DFT results

## Ge1 In1 Te3 (P3̄1m, trigonal), two-dimensional structure, 1 ML
LDA results
electron affinity: 4.58 eV

## Al1 Na1 O6 Pb2 (R3, rhombohedral), neutral Na-on-Al antisite defect (Na_Al), 40 atoms per supercell
HLE17 results
computed gap between filled and empty levels: 0.805 eV

## As1 Pd2 Te1 (P2₁/c, monoclinic), (001) face, 8.6 Å slab
GGA-PBEsol results
work function: 4.73 eV

## Si1 Ta1 Zr1 (I4/mmm, tetragonal), (001) face, 21.9 Å slab
HSE03 results
density of states within about 0.2 eV of the Fermi level: 0.477 states/eV per atom

## Al1 As3 In3 Sb1 (Pmm2, orthorhombic), P substituting for Sb (P_Sb), on 1 of 4 sublattice sites
r2SCANh results
computed widest gap near the Fermi level: 0.917 eV
computed gap between filled and empty levels: 0.917 eV

## Sn3ZnO4 (Amm2)
rVV10 results
mean electron mass: 0.64 electron masses

## Mo3 Re1 S10 Ta1 (Cm, monoclinic), two-dimensional structure, 2 layers thick
rVV10 results
remark: doubtful
ionization potential: 5.23 eV

## Rh5 Ti6 V1 (Cmmm, orthorhombic)
GGA-PBEsol results
bulk modulus: 202 GPa

## Ge1 La1 Ni2 Sb1 (P4/nmm, tetragonal), (110) face, 4.3 Å slab
GGA-PBEsol results
surface energy: 1.21 J/m²

## Cd3 Mg1 S3 Se1 (Pm, monoclinic), P substituting for S (P_S) (site 3 of 3), on 1 of 12 sublattice sites
GGA-PBEsol results
substitution energy: 2.64 eV

## wolframite-type NiMoO4 (P2/c), Sb substituting for Ni, 1 in 4
B3LYP results
computed widest gap near the Fermi level: 1.104 eV
computed gap between filled and empty levels: 0.000 eV
net spin moment of the cell: 5 μB
largest spin moment on one atom: 1.651 μB
expt.: undoped NiMoO4 (P2/c): band gap 1.7 eV (polycrystal, 295 K, optical reflectance edge)

## ScAlN2 (P3m1), (11-20) surface, 6.6 Å film
HSE results
computed band gap: 3.38 eV